DFT results

crystal; space group; functional; volume [Å³ per atom]; experiment
monoclinic yttrium niobate; P2/c, No. 13; DFT (r2SCAN); 12.2; YNbO4 (C2/c): volume 12.36 Å³/atom (diffraction)
BeCdGe2P4; I-4; DFT (r2SCAN); 19.9; -
monoclinic Sr2NbN3; C2/c, No. 15; DFT (r2SCAN); 17.7; -
monoclinic SrV4O10; Cm, No. 8; r²SCAN+U; 12.8; -
Ag8OF6; R-3; DFT (r2SCAN); 14.9; -
tetragonal NdBi2O4Cl; P4/mmm, No. 123; DFT (r2SCAN); 17.5; volume 17.16 Å³/atom (diffraction)
monoclinic Li2B2O4(OH)4; P21/c, No. 14; r²SCAN+rVV10; 8.3; volume 8.73 Å³/atom (diffraction)
trigonal CoInTeO6; P312, No. 149; r²SCAN+U; 11.0; -
P2TeSe6; R3; r²SCAN+rVV10; 26.8; -
monoclinic SrFeP2O7; P21/c, No. 14; r²SCAN+U; 12.9; -
Ba2Fe2OSe2F2; I4/mmm; DFT (r2SCAN); 19.1; volume 19.08 Å³/atom (293 K, diffraction)
epsilon-AuSn2; -; DFT (r2SCAN); 24.6; volume 23.88 Å³/atom (diffraction)